formula, symmetry, system, functional, mean atomic volume [Å³/atom], observed
orthorhombic SrInGe, Pnma, uniaxial [100] strain of +2%, MACE-MPA-0 (machine-learned potential), 28, -
tetragonal RhCuAl4, I422, uniaxial [110] strain of +1%, DFT-PBE, 15, -
Rh2Sb, Fm-3m, -, MS2, 18, Rh2Sb (Pnma): volume 15.89 Å³/atom (diffraction)
hexagonal HfTa3, P-6m2, -, PET-OMAD-S (machine-learned potential), 19, -
rhombohedral PtAgCu2, R-3m, uniaxial [0001] strain of +1.6%, EAM (force field), 14, -
stannite copper cadmium germanium selenide, I-42m, "(110) biaxial strain, ε = +0.75%", DFT-r2SCAN, 23, -
orthorhombic Ti2Ta2Si3Ge, Pmm2, "(001) biaxial strain, ε = +3.6%", MACE-MPA-0 (machine-learned potential), 16, -
rhombohedral Sc3Ga3WO12, R3, -, PET-OMAD-S (machine-learned potential), 11, -
trigonal HfZrTiN3, P3m1, -, DFT-PBEsol, 11, -
cubic FePdAgIn, F-43m, -, CHGNet 0.3.0 (machine-learned potential), 17, -
monoclinic InCuO, C2/c, at 8 GPa, DFT-PBEsol, 15, -
PtO2, P63mc, -2% uniaxial strain along [1-100], PBE+D3(BJ), 12, -
cubic IrAu3N, Pm-3m, -, revPBE, 16, -
rhombohedral CuAg7O4, R-3m, -, DFT-PBEsol, 17, -
orthorhombic CaPbTi2O5S, Amm2, at 10 GPa, PET-OMat-S (machine-learned potential), 14, -
WMoO6, Amm2, -, rVV10, 13, -
tetragonal LiCuBr2, P-4m2, "(001) biaxial strain, ε = +0.75%", PET-MAD-S 1.6+D3(BJ) (machine-learned potential), 22, -
IrRuGeSi, Pmn21, -, PET-OMat-S (machine-learned potential), 15, -
Sc2InAlN4, R-3m, -, DFT-PBE, 11, -
rhombohedral ScIn2GaO6, R3, "(0001) biaxial strain, ε = +2%", DFT (LDA), 12, -
klockmannite CuSe, P63/mmc, -, PET-MAD-S 1.6 (machine-learned potential), 20, volume 19.31 Å³/atom (diffraction)
δ′-niobium mononitride, -, at 10 GPa, DFT-PBE, 10, NbN (P63/mmc) at ambient pressure: volume 10.55 Å³/atom (diffraction)
orthorhombic Sc2Pt3Si2, Pbam, "(010) biaxial strain, ε = +0.75%", DFT-PBE, 16, "unstrained Sc2Pt3Si2 (Pbam): volume 15.87 Å³/atom (298 K, diffraction)"
orthorhombic Ti2TaVSi4, Pmm2, "(001) biaxial strain, ε = +1%", DFT-PBE, 15, -
trigonal Cd4Zn2SeS5, P3m1, -, DFT-PBEsol, 23, -
cubic Li2IrGa, F-43m, -, DFT-PBEsol, 13, Li2IrGa (Fm-3m): volume 13.77 Å³/atom (diffraction)
trigonal TiNbAlC, P-3m1, uniaxial [0001] strain of +2.4%, PET-OMAD-S (machine-learned potential), 14, -
cubic perovskite BTO, -, -, DFT-PBEsol, 13, volume 12.86 Å³/atom (diffraction)
rhombohedral In6GaSb2As5, R3m, -, DFT-PBEsol, 29, -
hexagonal Ta3AlC2, P63/mmc, uniaxial [0001] strain of -2.25%, DFT-r2SCAN, 13, "unstrained Ta3AlC2 (P63/mmc): volume 13.32 Å³/atom (293 K, diffraction)"
MoW3, Fm-3m, -1% biaxial strain in the (001) plane, EAM (force field), 16, -
cubic Tb6PdNi12Cd4, Im-3m, -, DFT-PBE, 17, -